First-principles data

rSCAN predicts that β-molybdenum monoboride in Cmcm has a V/N of 10.3 Å³/atom. Measurements on MoB (I41/amd) find a volume of 10.23 Å³/atom (diffraction). r2SCAN meta-GGA gives Pb5C4Ge in P3m1 (external pressure of 1 GPa) a theoretical band-gap energy of 0.00 eV. DFT-LDA gives Fe3Pb2 in R-3m a density of states N(E) averaged over approximately EF ± 0.2 eV of 0.627 states/eV per atom, a spin polarisation in the vicinity of the Fermi level of -16.16 % and a largest on-site spin moment of 2.289 Bohr magnetons. MACE-MPA-0 (machine-learned potential) predicts that NaBiTe2 in P4/mmm has a ΔEf of -0.46 eV/atom. PET-OMat-S (machine-learned potential) predicts that In2GaP2As in P3m1 has a V/N of 25.6 Å³/atom. GGA-PBEsol predicts that NbAs (niobium monoarsenide) in P63/mmc has a density ρ of 8.149 g/cm3, an average nearest-neighbour interatomic distance of 2.612 Å, a lattice parameter a of 3.358 Å, a c-axis length of 7.004 Å and a mean As-site bond distance (CN = 6) of 2.612 Å. In the lab, NbAs (tetragonal, I41md) shows a density of 7.93 g/cm³. GGA-PBE gives LiInCl4 in R-3m (external pressure of 2 GPa) a theoretical band-gap energy of 2.07 eV. GGA-PBEsol gives Ni3Si in Pm-3m (+3.6% biaxial strain in the (111) plane, other dimensions held) an avg. Fermi velocity vF of 1.604 10⁵ m/s, a strain energy of 42.19 meV per atom and a mean in-plane stress (negative in compression) of 16.63 GPa. HSE06 hybrid DFT gives tetragonal PbTiO3 in P4mm (-3.6% biaxial strain in the (110) plane, other dimensions held) a theoretical band-gap energy of 2.96 eV. GFN1-xTB (tight binding) gives AlB5N6 in P-62m ((0001) in-plane biaxial strain of +3%) a theoretical Eg (direct) of 1.895 eV. GGA-PBE gives CuIn4 in I4/mmm (uniaxial [001] strain of +2%) a V/N of 23.7 Å³/atom. PET-OMAD-S (machine-learned potential) predicts that SnGeSi4N8 in Pm (-2.4% uniaxial strain along [100]) has a V/N of 11.5 Å³/atom.